DFT results

Compound; Symmetry; Method; Volume [Å³/atom]; experiment
As8CuPt3; R-3, rhombohedral; r2SCAN meta-GGA; 18; -
C32H26CoF6N4O6; P-1, triclinic; r2SCAN+rVV10; 10; -
C3Sb3Ta4Ti2; C2/c, monoclinic; r2SCAN meta-GGA; 16; -
GeLi2Se4U; P2/m, monoclinic; r2SCAN meta-GGA; 23; -
BaSnSeS; P63mc; r2SCAN+rVV10; 33; -
KAcZnS3; P21/m; r2SCAN+rVV10; 29; -
AlCsS4Th; P2_1/m, monoclinic; r2SCAN+rVV10; 28; -
LaPrS4Tl2; P2/m, monoclinic; r2SCAN+rVV10; 28; -
MgNi4CoO8; P-1; r2SCAN+U; 10; -
CaIrIn; P-62m; r2SCAN meta-GGA; 22; -
Ge3Ta4V; I4/mcm, tetragonal; r2SCAN meta-GGA; 16; -
La2Ni9Y; R-3m, rhombohedral; r2SCAN meta-GGA; 15; -
La2Si3Zn; Fmmm, orthorhombic; r2SCAN meta-GGA; 22; -
F6FeNa2; I4/mmm, tetragonal; r2SCAN+U; 12; -
Na2O6RuTe; R3, rhombohedral; r2SCAN meta-GGA; 13; -
Ag2F5; P-1, triclinic; r2SCAN meta-GGA; 14; volume = 13.96 Å³/atom (diffraction)
Co9LaNb2; R-3m, rhombohedral; r2SCAN meta-GGA; 14; -
Mn2FeC; P21/c; r2SCAN meta-GGA; 10; -
Au5Pt; C2/m, monoclinic; r2SCAN meta-GGA; 17; -
Au4BiPd3; Immm, orthorhombic; r2SCAN meta-GGA; 18; -
BeK2S2; Ibam, orthorhombic; r2SCAN meta-GGA; 24; -
HLa2N5W2; Amm2, orthorhombic; r2SCAN meta-GGA; 12; -
DyLiO2; P2_1/c, monoclinic; r2SCAN meta-GGA; 13; volume = 13.18 Å³/atom (diffraction)
SrNi2Al9; P6/mmm; r2SCAN meta-GGA; 18; -